Calculated properties

[MACE-MPA-0 (machine-learned potential)] PdP2O6 (Pmna), under uniaxial strain of +3% in the [100] direction: lowest optical phonon at the zone centre (negative if imaginary) = 54.82 cm⁻¹
[SevenNet-l3i5 (machine-learned potential)] OsNb2 (P-3m1): volume = 17 Å³ per atom
[r2SCANh] ferroelectric LiTaO3 (R3c), at 15 GPa: calculated band gap = 5.5 eV [experiment: LiTaO3 (R3c) at ambient pressure: band gap = 4.71 eV (UV absorption edge)]
[LDA] Mg3SSe2 (Immm): calculated smallest direct gap = 1.901 eV
[PBEsol] Cu3Ga2ScO6 (C2/m) (remark: doubtful: it relaxed to a cell whose proportions differ from the given one's by over 8%): volume = 11 Å³ per atom
[rVV10] ZrSe2I2 (C2/m): volume = 33 Å³ per atom
[LDA] In2Mg (P-62m): energy of formation = -0.1 eV per atom
[r2SCAN] Ca2CdRbCsO4 (Cm): mean distance from the Ca site to its 4 nearest neighbours = 2.255 Å
[r2SCAN] Cd2MgSe3 (Cmc21), +2% (001) biaxial strain, out-of-plane dimension fixed: energy relative to the unstrained cell = 7.737 meV/atom, mean in-plane stress, positive in tension = 2.124 GPa
[PET-OMAD-S (machine-learned potential)] Zn2HgTe3 (P3m1), shear strain of +3.6% between the [1-100] and [11-20] directions (remark: without LO-TO splitting): top optical phonon = 184 cm⁻¹
[HSE12] AuFeMnC (P2/m): density of states within about 0.4 eV of the Fermi level = 0.303 states/eV per atom, spin polarisation near the Fermi level = 3.06 %, largest spin moment on one atom = 3.822 μB
[r2SCAN] Al4P3Bi (R3m) (remark: doubtful; metallic, and in good metals electrons carry most of the heat; the lattice part leaves out scattering by electrons, so may be too high): lattice thermal conductivity along the c axis at 300 K = 5.703 W/(m K)
[PET-OMat-S+D3(BJ) (machine-learned potential)] Ba3AlN3 (P63/m): volume = 23 Å³ per atom
[AK13] HgSrF4 (P4/mmm), fixed CaHgF4 cell: calculated band gap = 3.9 eV
[PBEsol] ThAg2K2S4 (C2/m), under uniaxial strain of +1.6% in the [100] direction: volume = 24 Å³ per atom
[SevenNet-l3i5+D3(BJ) (machine-learned potential)] AlZn2AgS2O2 (Fmm2): volume = 16 Å³ per atom
[PBEsol] Zn3VNb2Ti6 (Cmmm), -1.2% isotropic strain within the (001) plane: calculated band gap = 0.0 eV
[PBEsol] NiPtZnTa (I-4m2): density of states within about 0.2 eV of the Fermi level = 0.636 states/eV per atom, mean Fermi velocity = 3.045 10⁵ m/s, shear modulus (Hill average) = 45.14 GPa, Young's modulus (Hill average) = 126.9 GPa, elastic constant C11 = 248.0 GPa, elastic constant C12 = 224.6 GPa
[r2SCAN] AlGaB2P4 (Amm2), -1% isotropic strain within the (001) plane: energy relative to the unstrained cell = 2.255 meV/atom, mean in-plane stress, positive in tension = -2.336 GPa
[WC] BaCaPdGa (R3m): density of states within about 0.2 eV of the Fermi level = 0.958 states/eV per atom
[PBEsol] Hf2MgO5 (Cmcm): volume = 13 Å³ per atom
[LDA] AlCoCuTi (F-43m), fixed TiIrCoAl cell: net moment = 0.0 μB per atom
[HSE06] ZrSrP2O8 (C2/m) (remark: doubtful): mean electron mass = 1.81 electron masses
[HSE06+D3(BJ)] 3R-indium(II) selenide: calculated band gap = 1.2 eV [experiment: band gap = 1.26 eV (300 K, Photoluminescence)]